First-principles data

Bi2Te3, sheet, +2.25% biaxial strain in its plane by PBE+D4 (remark: without LO-TO splitting) -> highest phonon wavenumber at q = 0 (without LO–TO splitting) 141 cm⁻¹
R8 Si in R-3, -1% uniaxial strain along [0001] by PET-OMAD-S (machine-learned potential) (remark: without LO-TO splitting) -> highest phonon wavenumber at q = 0 (without LO–TO splitting) 480 cm⁻¹; vs lab value: unstrained Si (Fd-3m): highest zone-centre phonon 520 cm⁻¹ (Raman scattering)
ordered Zr$_{0.5}$Ti$_{0.5}$PdSn in P$\bar{4}$m2, no. 115, at a pressure of 4 GPa by DFT-PBEsol (remark: without LO-TO splitting) -> highest phonon wavenumber at q = 0 (without LO–TO splitting) 241 cm⁻¹
Co$_2$CuAl$_2$ in I4/mmm, no. 139 by SevenNet-l3i5 (machine-learned potential) (remark: without LO-TO splitting) -> highest phonon wavenumber at q = 0 (without LO–TO splitting) 340 cm⁻¹
ordered In$_{0.5}$Ga$_{0.5}$N in P3m1, no. 156, -1.2% [0001] uniaxial strain by PET-OMAD-S+D3(BJ) (machine-learned potential) (remark: without LO-TO splitting) -> highest phonon wavenumber at q = 0 (without LO–TO splitting) 665 cm⁻¹
pyrite-type MgTe2 in Pa-3, -0.75% biaxial strain in the (111) plane by PET-OMat-S+D3(BJ) (machine-learned potential) (remark: without LO-TO splitting) -> highest phonon wavenumber at q = 0 (without LO–TO splitting) 239 cm⁻¹
CsCl-type cobalt monosilicide by DFT-PBEsol (remark: without LO-TO splitting) -> highest phonon wavenumber at q = 0 (without LO–TO splitting) 283 cm⁻¹; vs lab value: CoSi (B20 cubic, P213): highest zone-centre phonon 423.4 cm⁻¹ (single crystal, 40 K, inelastic neutron scattering)
antifluorite dimagnesium carbide by DFT-PBEsol (remark: without LO-TO splitting) -> highest phonon wavenumber at q = 0 (without LO–TO splitting) 407 cm⁻¹
lithium aluminum telluride in R3m, no. 160 by PBE+D3(BJ) (remark: without LO-TO splitting) -> highest phonon wavenumber at q = 0 (without LO–TO splitting) 438 cm⁻¹
AlBNSb in P-6m2 by PET-OMAD-S+D3(BJ) (machine-learned potential) (remark: without LO-TO splitting) -> highest phonon wavenumber at q = 0 (without LO–TO splitting) 917 cm⁻¹
CuPt-ordered Ga$_{0.5}$Al$_{0.5}$As, at a pressure of 1.5 GPa by DFT-PBE (remark: without LO-TO splitting) -> highest phonon wavenumber at q = 0 (without LO–TO splitting) 358 cm⁻¹
HfPtSi in F$\bar{4}$3m, no. 216 by PET-MAD-S 1.6+D3(BJ) (machine-learned potential) (remark: without LO-TO splitting) -> highest phonon wavenumber at q = 0 (without LO–TO splitting) 286 cm⁻¹
ordered Si$_{0.5}$Ge$_{0.25}$Sn$_{0.25}$ in Pmm2, no. 25 by GFN1-xTB (tight binding) (remark: without LO-TO splitting) -> highest phonon wavenumber at q = 0 (without LO–TO splitting) 457 cm⁻¹
zirconium germanate in P2$_1$, no. 4 by DFT-PBE (remark: without LO-TO splitting) -> highest phonon wavenumber at q = 0 (without LO–TO splitting) 732 cm⁻¹; vs lab value: ZrGeO4 (I41/a): highest zone-centre phonon 802 cm⁻¹ (powder, Raman spectroscopy)
Bi$_2$TiCrO$_8$ in I$\bar{4}$, no. 82 by PET-MAD-S 1.6 (machine-learned potential) (remark: without LO-TO splitting) -> highest phonon wavenumber at q = 0 (without LO–TO splitting) 834 cm⁻¹
SnSi$_5$ in P3m1, no. 156 by DFT (LDA) (remark: without LO-TO splitting) -> highest phonon wavenumber at q = 0 (without LO–TO splitting) 492 cm⁻¹